[r2SCAN+rVV10] tetragonal diiron arsenide (P4/nmm, tetragonal): volume = 13.8 Å³/atom [experiment: volume = 13.10 Å³/atom (diffraction)]
[PBE] olivine cobalt(II) orthosilicate: volume = 10.6 Å³/atom [experiment: volume = 10.51 Å³/atom (2 K, diffraction)]
[vdW-DF2] Ag2WO4 (Pnn2): volume = 15.3 Å³/atom
[PET-MAD (a learned potential that was trained on r2SCAN), at its own relaxed structure and not DFT's] NiAs-type PtSn (P63/mmc, hexagonal): volume = 20.3 Å³/atom [experiment: volume = 19.81 Å³/atom (diffraction)]
[PBEsol] orthorhombic tritantalum pentanitride (Cmcm, orthorhombic): volume = 12.7 Å³/atom [experiment: volume = 12.73 Å³/atom (diffraction)]
[PBEsol] Rh2O3 (R-3c): volume = 10.4 Å³/atom
[optB88-vdW] cubic Au-Ga compound AuGa2 (Fm-3m, cubic): volume = 20.2 Å³/atom [experiment: volume = 18.57 Å³/atom (diffraction)]
[BLYP] alpha-BFO: volume = 13.6 Å³/atom [experiment: volume = 12.47 Å³/atom (295 K, diffraction)]